Computed values

Within HSE06, HfRhBi (space group F-43m) (on the lattice of HfRhSb) is found to have a calculated energy band gap of 1.23 eV.
Within HSEsol, trigonal Al2Tl2SSe3 (space group No. 156) (remark: doubtful: the gap is so narrow that the bands may be crossed or inverted) is found to have a calculated energy band gap of 0.09 eV.
cubic ScAu2Al (space group No. 225) was studied in HISS, where its calculated energy band gap equals 0.00 eV. In the lab, it shows a band gap of 0 eV (a metal, no gap).
Within rSCAN, SrCuInS3 (space group Cmcm) is found to have a calculated energy band gap of 0.86 eV.
Within HSE06, HfTe (space group P-6m2) (at 2 GPa) is found to have a calculated energy band gap of 0.00 eV.
orthorhombic NiIr3Co4 (space group No. 21) was studied in r²SCAN, where its calculated energy band gap equals 0.00 eV.
TaHfW3 (space group I4mm) (on the lattice of TaNbW3) was studied in LDA, where its calculated energy band gap equals 0.00 eV.
cubic RhPSe (space group No. 198) (at 10 gigapascals) was studied in r2SCAN+rVV10, where its calculated energy band gap equals 1.47 eV.
Within r2SCAN+SOC, hexagonal InGa2Sb3 (space group No. 186) is found to have a calculated energy band gap of 0.00 eV.
Within HSEsol, hexagonal Zr4B2SnGe (space group No. 187) (using the Nb4B2SnGe cell parameters) is found to have a calculated energy band gap of 0.00 eV.
Within evGW0@r2SCAN, tetragonal InGaAl2N4 (space group No. 121) is found to have a calculated energy band gap of 3.38 eV.
cubic Ti3InN (space group No. 221) was studied in HSE06, where its calculated energy band gap equals 0.00 eV.